With GGA-PBE, we obtain for δ1-MoN a density of states within about 0.2 eV of the Fermi energy of 0.558 states/eV per atom, an average vF of 6.156 10⁵ m/s, a Hill shear modulus of 166.8 GPa, a Hill Young's modulus EH of 431.4 GPa, an elastic modulus C11 of 600.4 GPa and an elastic modulus C12 of 178.1 GPa. In the lab, MoN (P63mc) shows a shear modulus of 190 GPa (ultrasonic sound velocities).
Calculations on AcH2 [Fm-3m] (uniaxial ε_[111] = -2.25%, ε⊥ = 0) with LDA+SOC yield a density of states within about 0.2 eV of the Fermi energy of 0.298 states/eV per atom, an average vF of 5.700 10⁵ m/s, a strain energy Es of 3.237 meV atom⁻¹ and a uniaxial stress σ (positive in tension) of -2.836 GPa.
Calculations on SnSe2 [I-42d] with PET-OMat-S (machine-learned potential) yield a Hill shear modulus of 5.78 GPa, a Hill Young's modulus EH of 14.09 GPa, an elastic modulus C11 of 16.06 GPa, an elastic modulus C12 of -0.98 GPa, an elastic modulus C13 of 10.63 GPa and an elastic modulus C33 of 21.05 GPa.
Calculations on an isolated sheet of HfS4Sn with HSEsol yield an electron affinity (EA) of 6.10 eV.